GaAlN<sub>2</sub> [No. 156], [0001] axis strained uniaxially by +1% by DFT (LDA) -> mean electron effective mass 0.27 m_e
InGaAl2N4 [Pm] by DFT-PBEsol -> mean electron effective mass 0.20 m_e
InGaPAs [No. 25], (001) in-plane biaxial strain of -1.5% by DFT (LDA) (remark: without LO-TO splitting) -> highest zone-center phonon frequency 338 cm-1
Mo3ReS8 [#187] by LDA (VWN) -> density of states within about 0.4 eV of the Fermi level 0.257 states/eV per atom
KLaC<sub>2</sub>O<sub>6</sub> [No. 8], (001) in-plane biaxial strain of -1.5% by DFT-PBEsol -> calculated smallest direct gap 4.253 eV
In<sub>4</sub>AlN<sub>3</sub>P<sub>2</sub> [No. 160] by LAK (remark: doubtful: it includes the strain energy of another functional's geometry) -> formation energy -0.22 eV/atom
SrPbTi<sub>2</sub>O<sub>6</sub> [No. 123], (001) in-plane biaxial strain of -0.75% by PET-MAD-S 1.6 (machine-learned potential) -> energy relative to the unstrained cell 1.517 meV/atom, mean in-plane stress, positive in tension -2.735 GPa
BaSrZr<sub>2</sub>O<sub>6</sub> [No. 123], (001) in-plane biaxial strain of +1.5% by HSE06@PBE -> calculated smallest direct gap 5.327 eV
PbO [Cmce] by DFT (LDA) -> calculated smallest direct gap 1.750 eV; vs lab value: PbO (P4/nmm): smallest direct gap = 2.84 eV (300 K, optical absorption)
PtPdGeSi [No. 6], -3% [100] uniaxial strain, lateral dimensions fixed by DFT-PBEsol -> density of states within about 0.2 eV of the Fermi level 0.245 states/eV per atom, energy relative to the unstrained cell 11.85 meV/atom, uniaxial stress, positive in tension -8.374 GPa
Ga<sub>6</sub>BSb<sub>7</sub> [No. 160] by PET-MAD-S 1.6 (machine-learned potential) -> lowest optical phonon at the zone centre (negative if imaginary) 28.69 cm⁻¹
SnCd<sub>3</sub>Se<sub>2</sub>Te<sub>2</sub> [No. 12], (001) in-plane biaxial strain of +1% by DFT-PBEsol -> volume 25.8 Å³/atom
Nb<sub>2</sub>W<sub>2</sub>S<sub>7</sub>Se [No. 6], [100] axis strained uniaxially by -1.2% by GFN1-xTB (tight binding) (remark: doubtful: this method may have relaxed the cell to another structure than the given one) -> volume 16.6 Å³/atom
CdMnZnTe<sub>3</sub> [No. 44] by DFT (LDA) -> volume 30.2 Å³/atom
In<sub>2</sub>GaAlO<sub>6</sub> [No. 146] by DFT-PBEsol -> shear modulus (Hill average) 82.68 GPa, Young's modulus (Hill average) 217.3 GPa, elastic constant C11 339.9 GPa, elastic constant C12 167.5 GPa, elastic constant C13 121.1 GPa
Zr<sub>4</sub>Ni<sub>4</sub>GeSi<sub>3</sub> [No. 6], fixed Ti<sub>4</sub>Ni<sub>4</sub>GeSi<sub>3</sub> cell by DFT-PBEsol -> density of states within about 0.4 eV of the Fermi level 0.425 states/eV per atom
Ni<sub>4</sub>SiGe<sub>3</sub> [No. 6] by rSCAN -> density of states within about 0.2 eV of the Fermi level 0.265 states/eV per atom
BaCaSn<sub>2</sub>O<sub>6</sub> [No. 123], -2.4% equibiaxial strain in (001), other strain components zero by DFT (LDA) -> mean in-plane stress, positive in tension -11.80 GPa
niobium mononitride [No. 109] by DFT-PBE -> calculated smallest direct gap 0.589 eV
Ga<sub>5</sub>Al<sub>3</sub>Se<sub>8</sub> [No. 156], (0001) in-plane biaxial strain of +1% by r²SCAN+rVV10 -> mean electron effective mass 0.54 m_e
Pb2ZrSnSe6 [Cm] by DFT-r2SCAN -> mean electron effective mass 0.61 m_e
BaPdNiAs<sub>2</sub> [No. 119], (110) in-plane biaxial strain of -1% by DFT-PBEsol -> lattice constant a 4.272 Å, lattice constant c 11.12 Å, density 7.400 g/cm³, mean distance to the nearest neighbour 2.630 Å, shortest distance from As to its first shell of neighbours 2.440 Å, longest distance from As to its first shell of neighbours 2.440 Å
Ba<sub>2</sub>TiNbO<sub>6</sub> [No. 225] by MACE-MPA-0 (machine-learned potential) -> volume 13.8 Å³/atom
ReSSe [No. 164] by optB88-vdW -> volume 19.4 Å³/atom